With r²SCAN, we obtain for IrRhRuMgGeSi (Pnma, orthorhombic) a density of 10.56 g/cm³, a cohesive energy of 5.38 eV/atom and a states at Fermi level of 0.296 per eV per atom.

With r²SCAN, we obtain for the (121) face of Sc31AgSe32S16 (P-1, triclinic) a surface energy of 0.5 J/m².

With r²SCAN+rVV10, we obtain for the (10-11) face of InGeTe2 (R-3m, rhombohedral) a surface energy of 0.4 J/m².

With r²SCAN+rVV10, we obtain for the (20-1) face of Pd9Hf3K2As3P4 (P21/m, monoclinic) a work function of 3.9 eV.

With r²SCAN+U, we obtain for Sn8PaCr8As7O48 (Cmm2, orthorhombic) (remark: the magnetic order is undecided) a net magnetic moment of 0.0 μB per atom.

With r²SCAN+rVV10, we obtain for the (102) face of chalcopyrite cadmium silicon arsenide a surface energy of 0.8 J/m².

Calculations on Li2HfSe3 (C2/m) with HSE yield a calculated band gap of 2.0 eV.

With r²SCAN, we obtain for the (301) surface of Li10Mg4O9 (P42/nmc) (remark: on (301), nearest to Li and O) a barrier to splitting gaseous H2 in r2SCAN of 0.25 eV, a barrier to splitting adsorbed H2 in r2SCAN of 0.33 eV and a transition-state energy for splitting H2 in r2SCAN of 0.25 eV.

Calculations on Ta2HfB2C2 (R-3m, rhombohedral) with r²SCAN yield a bulk modulus of 305 GPa.

Calculations on the (102) face of SrAs2O4 (P21/c, monoclinic) with r²SCAN yield a surface energy of 0.2 J/m².

Calculations on magnesium scandium oxide (Mg5Sc2O8) (Immm, orthorhombic) with r²SCAN yield a volume of 10 Å³ per atom.

Calculations on scandium oxide (Sc2O) (P-3m1, trigonal) with r²SCAN+rVV10 yield a formation energy of -2.2 eV per atom.

Calculations on Al7RbO2N6 (Pnma, orthorhombic) with r²SCAN+rVV10 yield a net magnetic moment of 0.0 μB per atom.

With r²SCAN+rVV10, we obtain for the (010) face of RuPdSbTe3 (Pca21, orthorhombic) a work function of 4.7 eV.

Calculations on sodium disilicate (Na2Si2O5) (P21/c, monoclinic) with r²SCAN yield a net magnetic moment of 0.0 μB per atom.

Calculations on scandium copper zinc nitride (Sc3CuZn2N) (Imma, orthorhombic) with r²SCAN yield a volume of 15 Å³ per atom.

With band alignment in G0W0 (on r²SCAN's bands), we obtain for the (110) face of rutile zinc fluoride (P42/mnm, tetragonal) an ionisation energy by G0W0 of 11.61 eV and an electron affinity by G0W0 at the most stable face of 3.59 eV.

With r²SCAN+rVV10, we obtain for BiTa6O30As5 (P1, triclinic) a net magnetic moment of 0.0 μB per atom.

Calculations on NbSc4Ca2Ba3O13 (P4/mmm, tetragonal) with a learned potential, on a structure that the potential relaxed and DFT didn't yield a volume by a learned potential, on a structure that it relaxed and DFT didn't of 13.88 Å³ per atom, a formation energy by a learned potential, on a structure that it relaxed and DFT didn't of -3.457 eV per atom and an energy above rivals by a learned potential, on a structure that it relaxed and DFT didn't of 93 meV per atom.

Calculations on the (310) face of intermetallic Zr2W3Re (P4332, cubic) with r²SCAN yield a work function of 3.9 eV.

Calculations on Ti2Na2As2O (I4/mmm, tetragonal) with r²SCAN yield a bulk modulus of 67 GPa.

In experiments on SrAl2O4 (P21), the volume is 13.71 Å³/atom (diffraction). Calculations on strontium aluminate (SrAl2O4) (P21, monoclinic) with r²SCAN yield a volume of 14 Å³ per atom.

Calculations on the (01-1) face of TiGeF6 (P1, triclinic) with r²SCAN yield a surface energy of 0.2 J/m².

With HSE06, as a correction to r²SCAN+rVV10, we obtain for the (110) face of AlGeSbO6 (P42nm, tetragonal) an ionisation energy by HSE06 of 9.22 eV and an electron affinity by HSE06 at the most stable face of 5.23 eV.